Task: estimate the DFT (r2SCAN) result for tetragonal Ni2ThGe2 in #139 ((001) in-plane biaxial strain of +1.5%).
Answer: lattice strain perpendicular to the (001) planes -1.406 %

Task: estimate the r2SCAN+rVV10 result for cubic LaAgKCsCl6 in #216.
Answer: CBM effective mass 0.61 m_e

Q: What does DFT (PBEsol) give for monoclinic Zn2GeSiN4 in #7 (under biaxial strain of +2.25% in the (001) plane, other dimensions fixed) (remark: doubtful)?
A: The E_strain is 14.90 meV per atom.

Task: estimate the MS2 result for a freestanding sheet of SnO (uniaxially strained by -1.5% along a shortest lattice vector).
Answer: ionization potential 5.75 eV

Task: estimate the DFT (PBEsol) result for orthorhombic ordered TiSi0.5Ge0.5 in #47 ([001]–[010] shear strain: +3.38%).
Answer: electronic density of states near the Fermi level (within about 0.2 eV) 0.554 states/eV per atom, E_strain -1.502 meV per atom and tangential stress -0.712 GPa

Q: What does PBE+D3(BJ) give for monoclinic Pt2SSe2Te in #6 ((100) in-plane biaxial strain of -1.2%)?
A: The electronic density of states near the Fermi level (within about 0.2 eV) is 0.258 states/eV per atom, the E_strain is 3.495 meV per atom and the mean in-plane stress σ_∥ (positive = tensile) is -2.235 GPa.

Task: estimate the DFT (PBE) result for W3Mo in R-3m.
Answer: electronic density of states near the Fermi level (within about 0.2 eV) 0.491 states/eV per atom and Fermi-surface average of v_F 7.750 10⁵ m/s

Task: estimate the DFT (PBE) result for HfNi2 in Fd-3m (on the lattice of HfW2).
Answer: lowest ω_opt(Γ) (< 0 if imaginary) -76.14 cm⁻¹

Task: estimate the hybrid DFT (HSE06) result for monoclinic Ta2ZrMgO8 in #3.
Answer: calculated minimum vertical band gap 5.503 eV

Task: estimate the RPBE result for rock-salt NbC (pressurized to 3 GPa) (remark: without LO-TO splitting).
Answer: highest Γ-point phonon frequency 522 cm⁻¹
Experimentally, NbC (Fm-3m) at ambient pressure has a zone-centre TO phonon of 17 THz (zone-centre optical mode, TO and LO not distinguished).

Task: estimate the DFT (PBEsol) result for rock-salt ZrC (remark: without LO-TO splitting).
Answer: highest Γ-point phonon frequency 440 cm⁻¹
Experimentally, it has a zone-centre TO phonon of 13 THz (zone-centre optical mode, TO and LO not distinguished).

Q: What does MACE-MPA-0 (machine-learned potential) give for tetragonal Al3As2Sb in #119?
A: The G_H is 29.51 GPa, the E_Hill is 77.25 GPa, the C11 is 112.0 GPa, the C12 is 31.07 GPa, the C13 is 56.43 GPa and the C33 is 94.59 GPa.

Task: estimate the DFT (PBE) result for trigonal Be2CaCS in #156 ((0001) in-plane biaxial strain of +3.6%).
Answer: cell parameter a 3.555 Å, length of lattice vector c 6.260 Å, crystallographic density D_x 2.475 g/cm^3, ⟨d_NN⟩ 2.059 Å, distance from calcium to the closest atom in its first coordination shell 2.517 Å and largest Ca–ligand distance in the first coordination shell 2.964 Å

Q: What does DFT (PBE) give for cubic GaP (pressurized to 4 GPa) (remark: without LO-TO splitting)?
A: The highest Γ-point phonon frequency is 363 cm⁻¹.
Measurements on GaP (zinc blende, F-43m) at ambient pressure find a highest zone-centre phonon of 367.3 cm⁻¹ (300 K, Raman scattering).

Q: What does DFT (PBE) give for pyrophanite (MnTiO3) in R-3 (+2.25% shear strain between [1-100] and [11-20])?
A: The largest local spin magnetic moment μ_spin is 4.306 Bohr magnetons, the E_strain is 1.234 meV per atom and the tangential stress is 1.609 GPa.
Measurements on unstrained MnTiO3 (R-3) find an ordered moment of 4.55 μB (powder, for Mn, 4.2 K, neutron diffraction).

Task: estimate the PET-MAD-S 1.6+D3(BJ) (machine-learned potential) result for Sn4Se5S3 in Cm (Cm order with 50% unlike pairs).
Answer: formation energy from the elements -0.49 eV/atom

Task: estimate the PBE+D3(BJ) result for rhombohedral ordered Sn0.5Ge2.5N4 in #166 ((11-20) in-plane biaxial strain of -1.6%).
Answer: CBM effective mass 0.23 m_e

Q: What does CHGNet 0.3.0 (machine-learned potential) give for NbFeCoSi in F-43m (-3% uniaxial strain along [110])?
A: The mean atomic volume is 12.6 Å3/atom.

Q: What does DFT (r2SCAN) give for cubic WSi2 in #225 (remark: doubtful: it includes the strain energy of another functional's geometry)?
A: The ΔE (vs. P6222 phase) is 834.0 meV per atom.

Task: estimate the DFT (PBE) result for orthorhombic TiHfN in #31 (uniaxial strain ε = +2.4% along [010]) (remark: doubtful: the average over energy may be far from the value at the Fermi level itself, and can even change the other way).
Answer: electronic density of states near the Fermi level (within about 0.2 eV) 0.487 states/eV per atom

Task: estimate the PBE+U result for rhombohedral BiMn3Ag2O8 in #166.
Answer: calculated k-mesh bandgap (can be wider than the actual bandgap, values under 0.1 eV given as 0) 0.00 eV

Q: What does SevenNet-0 (machine-learned potential) give for monoclinic ZrO2 in P21/c?
A: The total energy relative to the CaF₂-type structure is -66.21 meV per atom.

Q: What does PET-MAD-S 1.6 (machine-learned potential) give for trigonal PbAlIn2Sr2 in #156 (remark: doubtful: it relaxed to a cell whose proportions differ from the given one's by over 8%)?
A: The mean atomic volume is 31.0 Å3/atom.

Task: estimate the MEAM (force field) result for trigonal MnCo2Fe3 in #164 ((10-10) in-plane biaxial strain of +1%).
Answer: E_strain 2.252 meV per atom and mean in-plane stress σ_∥ (positive = tensile) 3.039 GPa